Simulation summary

When TlScO2 (No. 11) is calculated with a learned potential, on a structure that the potential relaxed and DFT didn't, the MLIP-relaxed volume (no DFT relaxation) is 15.59 Å^3/atom, the MLIP formation energy (MLIP-relaxed structure, no DFT relaxation) is -2.609 eV per atom and the machine-learned force field energy above the hull of competing phases (MLFF-optimised geometry, not optimised by DFT) is 93 meV per atom.

We ran DFT (r2SCAN) on rubidium aluminate (No. 227) and found that its average volume per atom is 16.1 Å^3/atom. In experiments on it, the volume is 15.47 Å³/atom (diffraction).

When Rb2CoTe3O12 (Pmna) is calculated with r2SCAN+U, the max. atomic moment is 1.01 μB, the magnetisation μ0M is 0.00 T and the energy of the lowest non-ferromagnetic order relative to the ferromagnetic state is -3 meV per magnetic atom.

When vanadium disulfide (No. 157) is calculated with r2SCAN+rVV10, the theoretical density is 3.60 g cm⁻³, the formation energy with respect to competing phases is 24 meV per atom and the cohesive energy (E_coh) is 4.74 eV per atom.

When Cs2AgTaTe4 (No. 70) is calculated with r2SCAN+rVV10, the theoretical density is 5.50 g cm⁻³ and the cohesive energy (E_coh) is 3.68 eV per atom.

When Ra2As (No. 164) is calculated with r2SCAN+rVV10, the net magnetic moment μ is 0.00 μB per atom.

We ran r2SCAN+U on Ca3MoO6 (No. 167) and found that its theoretical density is 3.85 g cm⁻³ and its formation energy with respect to competing phases is 52 meV per atom.

We ran DFT (r2SCAN) on a H_i center in CaNi4B (No. 191) and found that its E_bind (single H interstitial) is 0.51 eV, its ΔV_rel(H_i) is 2.7 Å³ and its M_tot(host cell + one H atom) − M_tot(host cell) is 0.00 μB.

We ran r2SCAN+rVV10 on RbYHf2O6 (No. 11) and found that its average volume per atom is 13.2 Å^3/atom.

When Ta6MoN7 (P31) is calculated with DFT (r2SCAN), the net magnetic moment μ is 0.00 μB per atom.

When NaSc27Sb6N24 (No. 157) (face: (2 -1 8)) is calculated with DFT (PBEsol), the weighted surface energy of the Wulff shape is 0.55 J m-2, the fraction of the Wulff shape covered by the predominant {hkl} family is 65 %, the Wulff shape flatness is 4.59, the elongation of the Wulff shape is 1, the equilibrium crystal shape (ECS) sphericity Ψ is 0.60 and the 5 nm particle formation energy is -1.721 eV per atom.

We ran DFT (r2SCAN) on NiPt3Be2 (No. 123) and found that its theoretical density is 15.47 g cm⁻³, its formation energy with respect to competing phases is 131 meV per atom, its cohesive energy (E_coh) is 5.34 eV per atom and its total DOS at the Fermi energy is 0.39 per eV per atom.

We ran DFT (r2SCAN) on scheelite-type lead(II) molybdate and found that its shear modulus G is 26 GPa and its Young's modulus is 70 GPa. As measured, it has a shear modulus of 24 GPa and a Young's modulus of 66 GPa.

When Zr5Cd4SnB8 (R3m) is calculated with DFT (r2SCAN), the net magnetic moment μ is 0.00 μB per atom.

We ran r2SCAN, of the electrons alone, at long wavelengths on Ca2LuTaO6 (No. 7) and found that its linear birefringence is 0.051 and its refractive index n is 1.993.

We ran DFT (PBEsol) on CaSn3 (No. 221) and found that its shear modulus G is 28 GPa and its Young's modulus is 72 GPa.

We ran r2SCAN+rVV10 on TeSe5 (No. 5) and found that its shear modulus G is 12 GPa and its Young's modulus is 31 GPa.

We ran DFT (r2SCAN) on Li6GaAl(O2)8 (C2/m) and found that its heat of formation is -1.19 eV per atom.

We ran an optimally tuned hybrid (PBE-based, with a spin-orbit correction) on BaPdS2 (No. 141) and found that its calculated Eg^dir − Eg (optimally tuned hybrid) is 0.21 eV.

We ran DFT (r2SCAN) on Na3GaSiO5 (No. 33) and found that its heat of formation is -2.35 eV per atom.

When the (001) Ga2AlP3HCl surface (No. 12) is calculated with r2SCAN+rVV10, the E_vac − E_VBM (semilocal DFT) is 7.25 eV and the EA (semi-local DFT) is 5.43 eV.

When Zr8O7NS8 (No. 115) is calculated with DFT (r2SCAN), the heat of formation is -2.58 eV per atom.

We ran rev-vdW-DF2 on Sn4O7(NO3)2 (No. 4) and found that its theoretical density is 4.79 g cm⁻³ and its formation energy with respect to competing phases is 76 meV per atom.

We ran DFT (r2SCAN) on Ti2CrB6 (P6/mmm) and found that its max. atomic moment is 2.01 μB, its magnetisation μ0M is 0.32 T, its absolute spin polarisation at the Fermi level is 33 % and its energy of the lowest non-ferromagnetic order relative to the ferromagnetic state is 89 meV per magnetic atom.